DFT results

HSE06 hybrid DFT run on 3C-SiC finished: computed E_g = 2.25 eV; vs measured: band gap = 2.2 eV (3C, bulk)
HSE06 hybrid DFT run on Zn3CdO4 (P-43m) finished: computed E_g = 1.84 eV; vs measured: Zn3CdO4 (alloy, P63mc): band gap = 2.46 eV (film, near-band-edge luminescence)
DFT (PBEsol) run on CaSrF4 (R-3m), (11-20) surface, 7.9 Å film finished: computed E_g = 5.72 eV
PW91 run on Ge2COS (Cc) finished: computed E_g = 1.47 eV
DFT (PBE) run on InSb (Pmmn), (010) facet, d_slab = 12.0 Å finished: computed E_g = 0.00 eV; vs measured: bulk InSb (sphalerite, F-43m): band gap = 0.18 eV (at Γ)
r2SCAN meta-GGA run on ordered CdS0.75Te0.25 (R-3m), (11-20) facet, d_slab = 5.8 Å finished: computed E_g = 0.00 eV
HSE06@PBE run on rutile HfO2, (001) facet, d_slab = 4.8 Å finished: computed E_g = 4.10 eV; vs measured: bulk HfO2 (phase not stated): band gap = 5.5 eV
rVV10 run on ordered GeS0.5Se0.5 (P2_1/m) finished: computed E_g = 1.11 eV; vs measured: GeS0.5Se0.5 (alloy, Pnma): band gap = 1.28 eV (optical absorption)
DFT-LDA run on B4PN3 (Cm) finished: computed E_g = 0.99 eV
DFT (PBEsol) run on InAl2P2As (P3m1), (11-20) surface, 6.0 Å film finished: computed E_g = 0.45 eV
HSE06 hybrid DFT run on rock-salt PbSe (Fm-3m) finished: computed E_g = 0.91 eV; vs measured: band gap = 0.27 eV (cubic, 300 K)
HSE06 hybrid DFT run on Al5InGa2Se8, two-dimensional structure finished: computed E_g = 2.78 eV